Simulation summary

- vanadium niobium selenide (VNbSe<sub>4</sub>) (Cmmm), -2% biaxial strain in the (001) plane: GGA-PBEsol atomic volume 21 Å³/atom
- InAl (R-3m): PW91 DOS within ~0.2 eV of E<sub>F</sub> 0.449 states/eV per atom, average Fermi velocity 13.43 10⁵ m/s
- intermetallic Fe<sub>4</sub>Co<sub>3</sub>Ni (I4/mmm): EAM (force field) atomic volume 11 Å³/atom
- SnPt3S4 (Pmmm): MS2 calculated band gap 0.0 eV
- monoclinic Tl2ZnTiS4 (No. 12), under +3% shear between [100] and [010]: GGA-PBE average nearest-neighbor distance 2.578 Å, shortest Zn nearest-neighbour distance 2.431 Å, longest Zn bond length in the first coordination shell 2.467 Å
- NbSeTe (P-3m1), on the lattice of MoSeTe: PBE+D3(BJ) DOS within ~0.2 eV of E<sub>F</sub> 1.209 states/eV per atom
- Ca<sub>2</sub>Fe<sub>2</sub>OS<sub>2</sub>F<sub>2</sub> (I4/mmm): PET-OMat-S (machine-learned potential) elastic constant C<sub>44</sub> 26.48 GPa
- CaZrAg2Pb2 (P-62m), at 2 GPa: HSE calculated minimum direct energy gap 0.274 eV
- BeZnSeTe (P3m1): HSE06@PBE calculated band gap 2.1 eV
- zinc-blende SiGe (F-43m): GGA-PBEsol compression modulus 81 GPa
- NaNb<sub>4</sub>O<sub>5</sub>F (P4/mmm): SCAN (remark: doubtful: it includes the strain energy of another functional's geometry) E<sub>form</sub> -2.5 eV/atom
- RuFe (Cm), +0.5% biaxial strain in the (001) plane: MACE-MPA-0 (machine-learned potential) atomic volume 13 Å³/atom
- NiPS<sub>3</sub> (C2/m), -0.75% biaxial strain in the (001) plane: LDA calculated minimum direct energy gap 0.608 eV; vs experiment: NiPS3 (C2/m): optical gap = 1.8 eV (roughly, the onset of absorption above weak d–d peaks, between 10 and 400 K, by spectroscopic ellipsometry, on a single crystal)
- BiAlS3 (R3c): GGA-PBEsol lattice parameter a 6.620 Å, unit cell dimension c 16.55 Å, calculated density 5.269 g/cm³, average nearest-neighbor distance 2.458 Å, shortest Al nearest-neighbour distance 2.386 Å, longest Al bond length in the first coordination shell 2.488 Å
- Cd<sub>2</sub>AsCl (P3m1): GGA-PBEsol compression modulus 33 GPa
- intermetallic Ru<sub>3</sub>Pt (Pmm2), +1.6% uniaxial strain along [010], other dimensions held: GGA-PBEsol average nearest-neighbor distance 2.675 Å, shortest Ru nearest-neighbour distance 2.670 Å, longest Ru bond length in the first coordination shell 2.754 Å
- κ-Fe<sub>3</sub>AlC (Pm-3m): r²SCAN DOS within ~0.2 eV of E<sub>F</sub> 0.722 states/eV per atom, spin polarization near the Fermi level 0.75 %, maximum site-projected spin moment 1.776 μ_B
- Nb<sub>2</sub>CN (P4/mmm), +4.5% shear strain between [001] and [110]: GGA-PBE (remark: doubtful: the differences between the cells may be largely numerical noise or rounding) DOS within ~0.2 eV of E<sub>F</sub> 0.455 states/eV per atom
- nickel manganese tin oxide (NiMn<sub>2</sub>SnO<sub>6</sub>) (R3), +1.5% biaxial strain in the (0001) plane: GGA-PBE lattice parameter a 5.262 Å, unit cell dimension c 13.73 Å, calculated density 5.802 g/cm³, average nearest-neighbor distance 2.009 Å, shortest O nearest-neighbour distance 1.965 Å, longest O bond length in the first coordination shell 2.195 Å
- InAl2P2As (P3m1): LAK shear sound speed (polycrystalline) 3.565 km s⁻¹, Θ<sub>D</sub> (elastic) 411.1 K
- intermetallic Fe<sub>3</sub>Co<sub>6</sub>InAl<sub>2</sub> (Immm): GGA-PBEsol lattice parameter a 4.028 Å, lattice constant b 5.747 Å, unit cell dimension c 12.09 Å, calculated density 8.184 g/cm³, average nearest-neighbor distance 2.420 Å, shortest In nearest-neighbour distance 2.531 Å
- IrPtGeSi (P2<sub>1</sub>/m), -1.5% uniaxial strain along [010]: MACE-MPA-0 (machine-learned potential) atomic volume 16 Å³/atom
- sodium copper sulfide (Na<sub>2</sub>Cu<sub>4</sub>S<sub>3</sub>) (C2/m), +1.2% biaxial strain in the (010) plane: r²SCAN atomic volume 17 Å³/atom; vs experiment: unstrained Na2Cu4S3 (C2/m): volume = 16.50 Å³/atom (diffraction)
- LiBS<sub>2</sub> (R3m), at 4 GPa: GGA-PBE lattice parameter a 3.312 Å, unit cell dimension c 18.32 Å, calculated density 2.343 g/cm³, average nearest-neighbor distance 1.953 Å, shortest B nearest-neighbour distance 1.757 Å, longest B bond length in the first coordination shell 1.757 Å
- L12 Ni<sub>3</sub>Pt (Pm-3m): EAM (force field) G<sub>Hill</sub> 70.13 GPa, polycrystalline Young's modulus (Hill) 189.4 GPa, elastic constant C<sub>11</sub> 263.0 GPa, elastic constant C<sub>12</sub> 185.1 GPa, elastic constant C<sub>44</sub> 103.9 GPa
- indium aluminum gallium phosphide (In<sub>3</sub>AlGa<sub>2</sub>P<sub>6</sub>) (P31m), +1% biaxial strain in the (0001) plane: GGA-PBEsol (remark: doubtful) ε<sub>∞</sub> (isotropic average) 10.35, directionally averaged long-wavelength refractive index 3.217
- Al<sub>4</sub>Se<sub>3</sub>S (P3m1), +3% biaxial strain in the (0001) plane, other dimensions held: MACE-MPA-0+D3(BJ) (machine-learned potential) total energy per atom referenced to zero strain 14.61 meV/atom, average in-plane normal stress (+ tensile, − compressive) 2.897 GPa
- intermetallic La<sub>16</sub>Mn<sub>2</sub>Al<sub>11</sub> (P-62m): GGA-PBE atomic volume 28 Å³/atom
- titanium tantalum palladium germanide (Ti<sub>2</sub>TaPd<sub>3</sub>Ge<sub>3</sub>) (Amm2): GGA-PBE DOS within ~0.2 eV of E<sub>F</sub> 0.518 states/eV per atom
- GeSi9 (R3m), +2% uniaxial strain along [1-100], other dimensions held: GGA-PBE (remark: doubtful: the k-points may have missed a band edge, or a crossing of bands) electron band mass 0.29 m₀
- barium strontium ruthenium oxide (BaSrRu<sub>2</sub>O<sub>6</sub>) (Fm-3m), -1.5% biaxial strain in the (111) plane, other dimensions held: LDA magnetic moment per atom 0.2 μB/atom
- silver cobalt bismuth oxide (AgCoBiO<sub>4</sub>) (R-3): PBE+U maximum site-projected spin moment 2.640 μ_B